We ran GGA-PBEsol on MgLaNi2Ge2 (space group P-3m1) and found that its (ρλ)_ab is 10.51 10⁻¹⁶ Ω m², its ρ0λ along c is 17.86 10⁻¹⁶ Ω m², its Poisson's ratio νH in the Hill approximation is 0.276, its polycrystalline longitudinal sound velocity is 5.095 km/s, its speed of sound (shear waves, polycrystal) is 2.832 km/s and its θD from elastic constants is 363.5 K.
We ran r²SCAN on β-cristobalite SiO2 (space group I-42d) (+2% [110] uniaxial strain, lateral dimensions fixed) and found that its mean nearest-neighbour (NN) spacing is 1.613 Å, its shortest center-to-vertex distance in the Si coordination polyhedron is 1.613 Å and its longest center-to-vertex distance in the Si coordination polyhedron is 1.613 Å.
We ran GGA-PBEsol on ordered Hf0.75Zr0.25N (space group Pmmm) and found that its bulk modulus K is 280 GPa.
When SnTe2 (space group P-3m1) is calculated with GGA-PBEsol, the calculated bandgap energy is 0.00 eV.
When AlGaN2 (space group R3m) (-0.8% biaxial strain in the (0001) plane) is calculated with GGA-PBEsol, the lowest optical phonon frequency at Γ (imaginary shown as negative) is 112.1 1/cm, the average high-frequency dielectric constant is 5.184, the n_avg (long-wavelength limit, mean over directions) is 2.277 and the ne − no is 0.005. In the lab, Al0.5Ga0.5N (alloy, P63mc) shows an electronic permittivity of 4.4 (film, in the basal plane, infrared ellipsometry).
When scheelite-type CaMoO4 (+2% biaxial strain parallel to (001), zero out-of-plane strain) is calculated with optB86b-vdW+U, the elastic strain energy is 5.671 meV atom⁻¹ and the ⟨σ∥⟩ (tension positive) is 3.679 GPa.
When Al2BPAs2 (space group P3m1) (pressure: 12 GPa) is calculated with SCAN+rVV10, the volume is 17.0 Å^3/atom.
We ran GGA-PBEsol on Cs2WO2S2 (space group C2/c) (ε_biax = -0.75% in the (001) plane) (remark: without LO-TO splitting) and found that its highest-frequency Γ mode without LO–TO splitting is 887 1/cm.
When SrLi2GeS2Se2 (space group C2) is calculated with HSE, the volume is 22.7 Å^3/atom.
We ran HSE on AlSb ([110]–[001] shear strain: +2.25%) and found that its lowest optical phonon frequency at Γ (imaginary shown as negative) is 316.6 1/cm.
We ran DFT-LDA on Ta2Mo (space group C2/m) and found that its volume is 16.3 Å^3/atom.
When ordered MgIn1.5Ga0.5O4 (space group R-3m) is calculated with r²SCAN, the directional harmonic mean hole mass ⟨1/mh*⟩⁻¹ is 1.366 m₀.
When wurtzite InP (under uniaxial strain of +0.75% in the [1-100] direction) is calculated with SCAN+rVV10, the elastic strain energy is 0.315 meV atom⁻¹ and the σ_uniaxial (tensile > 0) is 0.800 GPa.
We ran GGA-PBEsol on La2Zr2O7 (space group C2/m) and found that its formation energy per atom is -3.43 eV per atom. Experiment gives La2Zr2O7 (Fd-3m) a formation enthalpy of -4102 kJ/mol (powder, 298 K, high-temperature oxide melt drop solution calorimetry).
We ran GGA-PBEsol on WCu3 (space group Pm-3m) and found that its lowest optical phonon frequency at Γ (imaginary shown as negative) is 121.7 1/cm.
We ran CHGNet 0.3.0 (machine-learned potential) on L12 TiPd3 (space group Pm-3m) (under uniaxial strain of -1.5% in the [111] direction) and found that its elastic strain energy is 1.449 meV atom⁻¹ and its σ_uniaxial (tensile > 0) is -2.067 GPa.
We ran GGA-PBEsol on ordered In0.5Al0.25Ga0.25Te (space group P1) and found that its lowest optical phonon frequency at Γ (imaginary shown as negative) is 27.48 1/cm.
We ran PET-OMAD-S (machine-learned potential) on Sc4SiSe3 (space group I4/mmm) (+2% [100] uniaxial strain, lateral dimensions fixed) and found that its elastic strain energy is 4.746 meV atom⁻¹ and its σ_uniaxial (tensile > 0) is 3.697 GPa.
We ran GGA-PBEsol on Sr2Ca2MgCdAs2Sb2 (space group Cm) (remark: doubtful) and found that its average high-frequency dielectric constant is 10.79 and its n_avg (long-wavelength limit, mean over directions) is 3.284.
When ordered LiZnAs0.75P0.25 (space group Cm) is calculated with GGA-PBEsol (remark: doubtful), the static k value is 22.8.
We ran GGA-PBEsol on PbRuF6 (space group R-3) (constrained to the PbMnF6 lattice) and found that its mean nearest-neighbour (NN) spacing is 1.984 Å and its mean bond length between the Ru site and its 6 nearest neighbours is 1.918 Å.
When Zr3NbPd4Ga4 (space group Cm) is calculated with PET-OMat-S (machine-learned potential), the bulk modulus K is 133 GPa.
We ran DFT-LDA on NbAs (space group P-6m2) and found that its volume is 17.0 Å^3/atom. Experimentally, NbAs (I41md) has a volume of 17.39 Å³/atom (diffraction).
When ErMnCo4 (space group F-43m) is calculated with SevenNet-0 (machine-learned potential), the formation energy per atom is -0.09 eV per atom.